Crystal  Space group  Case  Method  Remark  Result  lab value
O₂Si  Ima2  biaxially strained by +0.5% in the (001) plane  revPBE+D3  doubtful: it relaxed to a cell whose proportions differ from the given one's by over 8%  volume 17 Å³/atom  unstrained O2Si (P3221): volume = 12.58 Å³/atom (298 K, diffraction)
GaLaSe₃  Pm3̄m  -  PBE+D3(BJ)  doubtful: it includes the strain energy of another functional's geometry  energy relative to the R-3c structure 223.6 meV/atom  -
Ir₅PtW₆  Pmm2  pressure: 5 GPa  r2SCAN  -  volume 15 Å³/atom  -
MoSn₂  P6₂22  -  LDA  -  elastic constant C33 290.7 GPa; elastic constant C44 77.96 GPa; Poisson's ratio (Hill average) 0.260; longitudinal speed of sound in a polycrystal 5.111 km/s; transverse speed of sound in a polycrystal 2.909 km/s; elastic Debye temperature 362.6 K  -
Al₃B₂GaSb₆  P31m  -  revTPSS  -  volume 25 Å³/atom  -
CuIn₄Pd  I422  -  PET-OMat-S (machine-learned potential)  -  elastic constant C44 9.10 GPa; Poisson's ratio (Hill average) 0.407; longitudinal speed of sound in a polycrystal 3.141 km/s; transverse speed of sound in a polycrystal 1.244 km/s; elastic Debye temperature 153.2 K  -
Ba₂F₆Mn  Cmce  -  PBE+U  -  net magnetic moment 0.0 μB/atom  -
Ba2SnTiO6  Amm2  -  LDA  -  calculated smallest direct gap 2.506 eV  -
C₃NbTaV  C2/m  ordered C2/m structure with 67% unlike-atom pairs  PBEsol  -  volume 10 Å³/atom  -
MgN₄Si₂Zn  Pc  -  PET-MAD-S 1.6+D3(BJ) (machine-learned potential)  -  volume 10 Å³/atom  -
trigonal Te  -  pressure: 6 GPa  vdW-DF-C09  -  lowest optical phonon at the zone centre (negative if imaginary) 67.08 cm⁻¹  -
ordered Sc₀.₅Al₀.₅N  P4/mmm  -  rSCAN  -  calculated band gap 1.1 eV  -